DFT results

gamma-InSe (R3m) was studied in rev-vdW-DF2, where its heat of formation equals -0.49 eV per atom. Experimentally, it has a formation enthalpy of -118 kJ/mol, or -0.611 eV per atom (at 298 K). rhombohedral Br3 K1 (#166) was studied in DFT-HSE06, where its calculated band gap equals 2.94 eV. trigonal Ag1 Cs1 F6 Pb1 (#149) was studied in DFT-r2SCAN, where its V/N equals 22.6 Å³ per atom. tetragonal Ba1 Sn1 Te4 Tl2 (#121) was studied in r²SCAN+rVV10, where its lowest optical phonon frequency equals 12 cm-1, its frequency of the highest optical mode at the Γ point (LO–TO splitting included) equals 176 cm-1 and its vibrational frequency of thallium moving in phase with its own copies equals 47 cm-1. Within DFT-HSE06, monoclinic Ag2 As1 Cu1 S4 (#7) is found to have a calculated min. direct gap of 1.35 eV. monoclinic Cu2 Li1 Na1 Te2 (#11) was studied in the Wannier-Mott model (on r²SCAN's masses and permittivity), where its exciton Bohr radius (Wannier-Mott model) equals 32.0 Å and its Wannier–Mott exciton Rydberg energy Ry* equals 0.026 eV. MgCdSnSe4 (Pnma) was studied in DFT-r2SCAN, where its heat of formation equals -0.80 eV per atom. Within isotropic Eliashberg theory in PBEsol, beta-tin-type InSb (#119) is found to have an isotropic Eliashberg Tc of 4.2 K. In the lab, InSb (like A5) shows a superconducting temperature of 4.8 K (metastable, quenched from 170 kbar into liquid N2). BeAuScS3 (P63mc) (temperature: 300) was studied in Boltzmann equation in PET-OMAD, on a structure that the potential relaxed and DFT didn't, where its direction-averaged lattice thermal conductivity at 300 K from the phonon BTE with a machine-learning interatomic potential equals 7.56 W/mK, its lattice thermal conductivity along the most conductive direction at 300 K from the Boltzmann transport equation with a machine-learned potential equals 7.91 W/mK, its lowest directional lattice thermal conductivity at 300 K from the Boltzmann transport equation with a machine-learning interatomic potential equals 6.85 W/mK, its MLIP-based Boltzmann-transport lattice thermal conductivity anisotropy (highest/lowest direction) at 300 K equals 1.16, its average lattice thermal conductivity without isotope scattering at 300 K from the Boltzmann transport equation with a machine-learned interatomic potential equals 7.63 W/mK and its mean ratio of phonon linewidth to phonon frequency at 300 K from the Boltzmann equation with MLIP force constants equals 2.4 %. Within DFT-r2SCAN, cubic Hg4 Ir1 (#229) is found to have a heat of formation of 0.03 eV per atom. trigonal Ba1 C2 F2 Mg1 Na2 O6 (#164) was studied in HSE06, of the electrons alone, at long wavelengths, where its birefringence magnitude equals 0.113 and its real part of the refractive index equals 1.538. trigonal Cd3 Cl4 S1 (#164) was studied in PBE+D3, where its net magnetization equals 0.00 Bohr magnetons per atom. Within DFT-HSE06, rhombohedral Bi1 F6 Rb1 (#148) is found to have a calculated band gap of 5.32 eV. trigonal Ag1 Te2 (#164) was studied in r²SCAN+rVV10, where its calculated band gap equals 0.00 eV. InGaSe2 (Pmn21) was studied in DFT-HSE06, where its calculated min. direct gap equals 2.02 eV. rhombohedral B2 Cs2 Hf1 O6 (#166) was studied in r²SCAN+rVV10, where its εs equals 8.1.